Computed values

cubic BaO3Ti, compare: structure / PBE against the same structure / E_PBE − E_PBE(lower structure in the trial's report): 13 meV per atom
Sr2ZnSi2O7 (space group P-421m) / DFT-r2SCAN / shear modulus of elasticity: 47 GPa / elastic modulus: 122 GPa
Pd2Y3 (space group #148) / DFT-r2SCAN / enthalpy of formation: -0.73 eV per atom
NiSi2–Si junction (A orientation, doping density 3 × 10²⁰ cm⁻³, B fraction 2/3 in plane 0) / our DFT code (PBE) / work of separation per unit area: 2.43 J/m^2 / depth of the Fermi level EF inside the slab's energy bands: 0.00 eV / log₁₀ ρc,n: -8.86 Ω cm² / base-10 logarithm of the contact resistivity to p-type material: -9.08 Ω cm²
BaPdPb (space group Pnma), (010) surface / DFT-r2SCAN / work function Φ: 2.95 eV
CaPb3 (space group #221), (110) slab / r²SCAN+rVV10 / work function Φ: 3.68 eV
monoclinic InNbO4 / r²SCAN+rVV10 / mass density: 6.27 g cm⁻³ / decomposition energy (negative if stable): -58 meV per atom / E_coh: 6.03 eV per atom
Al3InP3As/Ge with a cation-terminated interface at −1.6% strain / VASP (LAK) (remark: positive if it keeps its carrier in the second material) / VB offset: 1.62 eV / CBO: -0.255 eV
ZnTe:Cu (N_Cu = 10^16.7 cm⁻³, T_growth = 925 °C, anion share = 0.79) / HSE (33% exact exchange) with PBEsol spin-orbit shift / acceptor ionization energy EA: 0.0978 eV
Cu2GeS3 (space group #44) / DFT-r2SCAN / enthalpy of formation: -0.41 eV per atom; vs measured: Cu2GeS3 (Cc): formation enthalpy -213.7 kJ/mol, or -0.3691 eV/atom (298 K, EMF with Cu4RbCl3I2 solid electrolyte)
COSc2 (space group #141), (101) slab / DFT-r2SCAN / surface energy: 1.65 J/m^2
MoNTa (space group #129), neutral nitrogen monovacancy / DFT-r2SCAN / change in net spin moment caused by a single vacancy: 0.00 μ_B
Ba4Al2Hf2O11 (space group P63/mmc) / DFT-r2SCAN / net spin moment: 0.00 μ_B/atom
NiPSi3 (space group #164) / DFT-r2SCAN / volume per atom: 16.9 Å^3/atom
InLa3O6 (space group #148) / DFT-r2SCAN / mass density: 6.16 g cm⁻³ / decomposition energy (negative if stable): 32 meV per atom
Al3B2LiO8 (space group #26) / DD-r²SCANH / minimum direct energy gap less the fundamental gap with the dielectric-dependent hybrid DD-r²SCANH: 0.05 eV
AlInS3 (space group #36) / PBE0 / DFT-PBE0 energy gap Eg: 3.73 eV
Cl2NbO (space group #5) / DD-r²SCANH with spin-orbit coupling / theoretical energy band gap: 2.49 eV
zincblende GeSi, (111) slab / r²SCAN+rVV10 (remark: may be polar) / surface energy: 1.73 J/m^2
C: diamond with 1 B and 1 S added, and 4 C removed, structure 5e2a8c / our DFT code (PBEsol) / net change in energy since the start: -0.50 eV
SiGe alloy (Ge content: 5%, B concentration: 10^20.3/cm³, growth: 900 °C in 10^−1 bar hydrogen, post-growth anneal: 300 °C) / our DFT code (r²SCAN) (remark: an upper limit) / decimal logarithm of the compensation charge density in cm⁻³: 12
La4CO4 (space group R-3m) / DFT-HSE06 / theoretical minimum direct band gap: 0.94 eV
F6LiNaTi (space group #149), (10-10) slab, against: InP / band alignment (HSE06, as a correction to r²SCAN+rVV10) / HSE06 conduction band offset relative to InP: 1.31 eV / hole barrier height Φh from InP (HSE06): 4.53 eV / barrier height min(Φe, Φh) from InP at the HSE06 level: 1.31 eV
2H-BP (thickness 9 µm, doping 2e15 cm⁻³) / Band-to-band tunnelling model with HSE06 gap and PBE momentum matrix elements (remark: an upper limit) / common logarithm of the tunnelling current at the onset of breakdown: -20 A/cm²
BiGeScTe4 (space group #11) / r²SCAN+rVV10 / net spin moment: 0.00 μ_B/atom
CuS (space group P63mc), (21-30) surface / DFT-r2SCAN / work function Φ: 5.73 eV
EuIn2Rh (space group #63) / DFT-r2SCAN / volume per atom: 22.9 Å^3/atom
SrCaMgAs2 (space group Cmc21) / the study of doping limits (r²SCAN+rVV10, against HSE06's band edges) / n-type doping limit below the CBM: -0.34 eV / p-type dopability limit above the valence band edge: -0.18 eV
Re4As6Se3 (space group R3m), (01-15) surface / DFT-r2SCAN / surface energy: 1.07 J/m^2
Ce2N2Te (space group #139) / DFT-r2SCAN / mass density: 7.08 g cm⁻³ / E_coh: 5.75 eV per atom
Ba3OPt (space group #62), (121) slab / r²SCAN+rVV10 / work function Φ: 2.45 eV
LuO4Sb (space group #13) / DFT-r2SCAN / enthalpy of formation: -2.58 eV per atom